We ran PBEsol on GaGe2Sb (space group I-42d, #122) (under an applied pressure of 3 GPa) (remark: without LO-TO splitting) and found that its highest Γ-point phonon frequency is 289 cm-1.

We ran PBEsol+SOC on intermetallic Fe4PtNi (space group Cmmm, #65) and found that its calculated bandgap is 0.0 eV.

When ordered Hg0.75Zn0.25Te (space group Pm, #6) (uniaxial strain ε = -1.2% along [100]) is calculated with r2SCAN, the first-shell Te bond distance (max.) is 2.866 Å and the mean transverse normal strain is 0.310 %.

When Mg4SO3 (space group Amm2, #38) is calculated with r2SCAN, the ω_max(Γ) of the simulation cell is 600.2 cm-1 and the ΔE_mix vs. P42/mnm MgS and P42/mnm MgO is 123.9 meV per atom.

When Al2B4AsP3Sb2 (space group Cm, #8) is calculated with PBEsol (remark: doubtful), the effective mass of electrons is 0.44 m0.

We ran AM05 on ordered Ga0.6Al0.4P0.4As0.6 (space group R3m, #160) (remark: doubtful: it includes the strain energy of another functional's geometry) and found that its heat of formation is -0.4 eV/atom.

When Cd2HgSSe2 (space group P3m1, #156) is calculated with PBEsol+D3 (remark: without LO-TO splitting), the highest Γ-point phonon frequency is 283 cm-1.

When V2Ti4CN (space group P-3m1, #164) is calculated with MACE-MPA-0 (machine-learned potential), the heat of formation is -0.6 eV/atom.

We ran optB88-vdW on Al3Au2PtTi2Hf (space group Amm2, #38) and found that its atomic volume is 17 Å^3/atom.

We ran HSE06 on intermetallic ScAgAlSn (space group Pmmm, #47) and found that its electronic DOS in a window of about ±0.2 eV centered on the Fermi energy is 0.264 states/eV per atom, its mean Fermi velocity ⟨v_F⟩ is 9.049 10⁵ m/s, its Voigt–Reuss–Hill shear modulus is 45.32 GPa, its Hill-averaged Young's modulus is 115.0 GPa, its ν_VRH is 0.269 and its polycrystalline longitudinal elastic wave velocity v_l is 4.752 km s⁻¹.

We ran r2SCAN+SOC on ordered Cd0.25Zn0.75Se0.25S0.75 (space group Amm2, #38) and found that its atomic volume is 22 Å^3/atom.

We ran PBEsol on the lead hafnium titanium oxide Pb3Hf2TiO9 (space group P3m1, #156) and found that its atomic volume is 14 Å^3/atom.

When intermetallic NbAuAl2 (space group P4/mmm, #123) is calculated with rev-vdW-DF2, the lowest ω_opt(Γ) (< 0 if imaginary) is 58.49 cm-1.

We ran r2SCAN on Mg4Se7O (space group R3, #146) and found that its heat of formation is -1.1 eV/atom.

When intermetallic BaCaAuAg (space group Amm2, #38) is calculated with vdW-DF2, the electronic DOS in a window of about ±0.2 eV centered on the Fermi energy is 0.659 states/eV per atom and the mean Fermi velocity ⟨v_F⟩ is 4.284 10⁵ m/s.

When the zirconium tin platinum sulfide Zr2Sn2PtS10 (space group P-3m1, #164) (under an applied pressure of 0.5 GPa) is calculated with PET-OMat-S+D3(BJ) (machine-learned potential) (remark: without LO-TO splitting), the highest Γ-point phonon frequency is 367 cm-1.

We ran r2SCAN on SiC (space group Imm2, #44) (-1.6% biaxial strain parallel to (100)) and found that its elastic strain energy is 9.987 meV per atom and its mean in-plane normal stress in the tension-positive convention is -9.375 GPa.

We ran HSE06 on HfRh2Cu (space group P4/mmm) and found that its Debye temperature derived from elastic moduli is 365.9 K.

When the barium scandium vanadium oxide Ba2ScVO6 (space group Fm-3m, #225) is calculated with vdW-DF-C09 (remark: doubtful: it includes the strain energy of another functional's geometry), the heat of formation is -3.4 eV/atom.

We ran r2SCAN on SrCa2Ga4 (space group Immm) (+3.6% biaxial strain in the (001) plane) (remark: doubtful: two programs disagree under PBEsol) and found that its first-shell Ga bond distance (max.) is 2.549 Å.

When ordered Si0.5Sn0.5 (space group I212121, #24) is calculated with PET-OMAD-S (machine-learned potential) (remark: without LO-TO splitting), the highest Γ-point phonon frequency is 437 cm-1.

We ran PET-OMat-S (machine-learned potential) on the zirconium silver oxide ZrAg5O3 (space group P31m, #157) and found that its lowest ω_opt(Γ) (< 0 if imaginary) is 43.15 cm-1.

We ran r2SCAN on RuK2O2F (space group P-3m1, #164) and found that its lowest ω_opt(Γ) (< 0 if imaginary) is 102.9 cm-1.

We ran vdW-DF3-opt1 on the barium magnesium sulfide BaMgS2 (space group Pmmn, #59) and found that its Debye temperature derived from elastic moduli is 305.6 K.

We ran HSE03+SOC on ordered CdS0.2Te0.8 (space group R3m, #160) and found that its calculated bandgap is 0.7 eV.

When TiK2TeO6 (space group Fm-3m, #225) (in the K2HfTeO6 lattice) is calculated with LDA+U, the lowest ω_opt(Γ) (< 0 if imaginary) is 149.6 cm-1 and the birefringence (n_e − n_o) is 0.000.

When the tungsten vanadium carbide WV3C4 (space group Amm2, #38) is calculated with TM (remark: doubtful: the cell isn't fully relaxed), the heat of formation is 0.2 eV/atom.

When the lutetium ruthenium silver carbide Lu2RuAgC (space group P4/mmm, #123) is calculated with SevenNet-0 (machine-learned potential), the Voigt–Reuss–Hill shear modulus is 23.21 GPa, the Hill-averaged Young's modulus is 65.23 GPa, the elastic tensor component C11 is 180.3 GPa, the elastic tensor component C12 is 50.16 GPa, the elastic tensor component C13 is 86.32 GPa and the elastic tensor component C33 is 257.7 GPa.

We ran HSE06 on the magnesium rhodium silver boride MgRh2AgB (space group P4/mmm, #123) and found that its lowest ω_opt(Γ) (< 0 if imaginary) is 80.91 cm-1.

When intermetallic TiRh3 (space group Pm-3m, #221) (uniaxial strain ε = -1.5% along [001]) is calculated with HSE06, the atomic volume is 14 Å^3/atom. Experiment gives unstrained TiRh3 (Pm-3m) a volume of 13.96 Å³/atom (diffraction).

When intermetallic Ni5Al3 (space group Im-3m, #229) is calculated with MACE-MPA-0 (machine-learned potential) (remark: without LO-TO splitting), the highest Γ-point phonon frequency is 354 cm-1.

When the magnesium tin selenide Mg3SnSe4 (space group P4/mmm, #123) is calculated with r2SCAN, the lowest ω_opt(Γ) (< 0 if imaginary) is 52.38 cm-1.